{"formula": "LiO₂Br", "sg": "P4₂/ncm, tetragonal", "xc": "SCAN", "calculated smallest direct gap [eV]": 1.898}
{"formula": "CuMnGaS3", "sg": "P1", "case": "spins parallel", "xc": "TPSSh", "largest spin moment on one atom [μB]": 4.324}
{"formula": "Mn₃P", "sg": "I4̄, tetragonal", "xc": "PBEsol", "volume [Å³ per atom]": 10.5, "experiment": "volume = 12.13 Å³/atom (diffraction)"}
{"formula": "CoPt₂Cu₃", "sg": "Pmmm, orthorhombic", "case": "+0.5% biaxial strain in the (001) plane", "xc": "r2SCAN", "volume [Å³ per atom]": 12.9}
{"formula": "4H-zinc monosulfide", "case": "+1% biaxial strain in the (11-20) plane, other dimensions held", "xc": "evGW@r2SCAN", "calculated band gap [eV]": 3.86, "experiment": "unstrained ZnS (4H, P63mc): band gap = 3.85 eV"}
{"formula": "palladous bromide", "sg": "Pa3̄, cubic", "xc": "HSE06", "calculated band gap [eV]": 0.00}
{"formula": "alpha-elemental bismuth", "case": "+1.5% uniaxial strain along [11-20]", "xc": "HSE06", "remark": "doubtful: the k-mesh, or the interpolation on it, may be too coarse", "density of states within about 0.2 eV of the Fermi level [states/eV per atom]": 0.046}
{"formula": "CrFe₅Ga₂", "sg": "I4/mmm, tetragonal", "xc": "PET-OMat-S (machine-learned potential)", "volume [Å³ per atom]": 11.4}
{"formula": "Ba₂Ta₃O₈", "sg": "C2/m, monoclinic", "xc": "r2SCAN", "formation energy [eV per atom]": -2.93}
{"formula": "Mn2FeSi", "sg": "I4/mmm", "xc": "PBEsol", "remark": "doubtful", "shear modulus (Hill average) [GPa]": 127.4, "Young's modulus (Hill average) [GPa]": 323.4, "elastic constant C11 [GPa]": 421.5, "elastic constant C12 [GPa]": 108.3, "elastic constant C13 [GPa]": 174.4, "elastic constant C33 [GPa]": 343.2}
{"formula": "Li₃AcAs₂", "sg": "P3̄m1, trigonal", "xc": "PBEsol", "bulk modulus [GPa]": 51}
{"formula": "Co₂PtNi", "sg": "Amm2, orthorhombic", "case": "-3% biaxial strain in the (100) plane", "xc": "SevenNet-l3i5 (machine-learned potential)", "volume [Å³ per atom]": 11.7}
{"formula": "MgAg₂SnS₄", "sg": "P4̄2m, tetragonal", "xc": "SevenNet-l3i5 (machine-learned potential)", "shear modulus (Hill average) [GPa]": 15.12, "Young's modulus (Hill average) [GPa]": 41.30, "elastic constant C11 [GPa]": 60.81, "elastic constant C12 [GPa]": 46.67, "elastic constant C13 [GPa]": 44.29, "elastic constant C33 [GPa]": 69.79}
{"formula": "KNaPH", "sg": "P3m1, trigonal", "xc": "PBEsol", "elastic constant C13 [GPa]": 4.21, "elastic constant C33 [GPa]": 30.00, "elastic constant C44 [GPa]": 4.95, "Poisson's ratio (Hill average)": 0.281, "longitudinal speed of sound in a polycrystal [km/s]": 4.267, "transverse speed of sound in a polycrystal [km/s]": 2.354}
{"formula": "ZnTiH₆", "sg": "Fm3̄m, cubic", "xc": "r2SCAN", "lowest optical phonon at the zone centre (negative if imaginary) [cm⁻¹]": -619.0}
{"formula": "Pb₂MgSTeSe", "sg": "Cm, monoclinic", "xc": "PBEsol", "volume [Å³ per atom]": 26.7}
{"formula": "Sc₄AsSe₄", "sg": "C2/m, monoclinic", "case": "on the lattice of Sc4AsTe4", "xc": "PET-OMAD-S (machine-learned potential)", "shear modulus (Hill average) [GPa]": 26.90, "Young's modulus (Hill average) [GPa]": 61.28, "Poisson's ratio (Hill average)": 0.139, "longitudinal speed of sound in a polycrystal [km/s]": 3.931, "transverse speed of sound in a polycrystal [km/s]": 2.545, "elastic Debye temperature [K]": 283.0}
{"formula": "ordered Ba₀.₅Sr₀.₅AuSBr", "sg": "P4mm, tetragonal", "xc": "PBEsol", "formation energy [eV per atom]": -1.19}
{"formula": "Sr₃Tl", "sg": "P4/mmm, tetragonal", "xc": "PBEsol", "mean Fermi velocity [10⁵ m/s]": 3.116, "shear modulus (Hill average) [GPa]": 11.94, "Young's modulus (Hill average) [GPa]": 29.36, "elastic constant C11 [GPa]": 37.42, "elastic constant C12 [GPa]": 6.87, "elastic constant C13 [GPa]": 12.72}
{"formula": "C₈H₉ClN₂O₃", "sg": "P1̄, triclinic", "xc": "SCAN+rVV10", "calculated band gap [eV]": 3.56}
{"formula": "wurtzite aluminum monophosphide", "sg": "P6₃mc, hexagonal", "case": "-1.5% biaxial strain in the (0001) plane", "xc": "PBEsol", "lowest optical phonon at the zone centre (negative if imaginary) [cm⁻¹]": 96.75, "mean electronic relative permittivity": 8.426, "long-wavelength refractive index (mean over directions)": 2.903, "birefringence (extraordinary less ordinary index)": 0.083, "experiment": "unstrained AlP (F-43m): refractive index = 3.03 (near band-gap wavelength); unstrained AlP (cubic, F-43m): electronic permittivity = 7.4"}
{"formula": "Cd₆Zn", "sg": "R3̄, rhombohedral", "xc": "LDA", "remark": "doubtful", "density of states within about 0.2 eV of the Fermi level [states/eV per atom]": 0.382}
{"formula": "Ta₂MnIn", "sg": "P4/mmm, tetragonal", "xc": "r2SCAN", "longitudinal speed of sound in a polycrystal [km/s]": 4.565, "transverse speed of sound in a polycrystal [km/s]": 2.417, "elastic Debye temperature [K]": 313.0}
{"formula": "V3IrRh", "sg": "Cmmm", "xc": "optB88-vdW", "density of states within about 0.4 eV of the Fermi level [states/eV per atom]": 1.037}
{"formula": "OsIn₃", "sg": "P4₂/mnm, tetragonal", "xc": "HSE06", "calculated band gap [eV]": 0.79}
{"formula": "Pb₄SnSe₂Te₃", "sg": "R3̄m, rhombohedral", "case": "+2.25% biaxial strain in the (0001) plane, other dimensions held", "xc": "CHGNet 0.3.0 (machine-learned potential)", "energy relative to the unstrained cell [meV/atom]": 7.174, "mean in-plane stress, positive in tension [GPa]": 1.607}
{"formula": "NaHgPS4", "sg": "I-4", "xc": "PBEsol", "volume [Å³ per atom]": 26.4}
{"formula": "wurtzite mercury(II) telluride", "sg": "P6₃mc, hexagonal", "xc": "AM05", "elastic constant C44 [GPa]": 10.89, "Poisson's ratio (Hill average)": 0.351, "longitudinal speed of sound in a polycrystal [km/s]": 2.760, "transverse speed of sound in a polycrystal [km/s]": 1.321, "elastic Debye temperature [K]": 134.8, "experiment": "HgTe (F-43m): Poisson's ratio = 0.35 (290 K, Hill average from single-crystal stiffnesses), longitudinal speed of sound = 2.76 km/s (298 K), Debye temperature = 147.5 K (calorimetric, limit T to 0 K)"}
{"formula": "Ru₂Hf₂C₃", "sg": "C2/m, monoclinic", "xc": "PBEsol", "density of states within about 0.2 eV of the Fermi level [states/eV per atom]": 0.506}
{"formula": "Ba2In2O5", "sg": "Ima2", "xc": "HSE06", "calculated smallest direct gap [eV]": 2.194, "experiment": "optical gap = 2.94 eV (at an unstated temperature, by diffuse reflectance spectroscopy, on a polycrystal)"}
{"formula": "Sr₂In₆Cd", "sg": "P3̄m1, trigonal", "xc": "r2SCAN+rVV10+SOC", "density of states within about 0.2 eV of the Fermi level [states/eV per atom]": 0.405}
{"formula": "LaZn3Al", "sg": "I4mm", "case": "+1.6% uniaxial strain along [110]", "xc": "WC", "volume [Å³ per atom]": 19.1}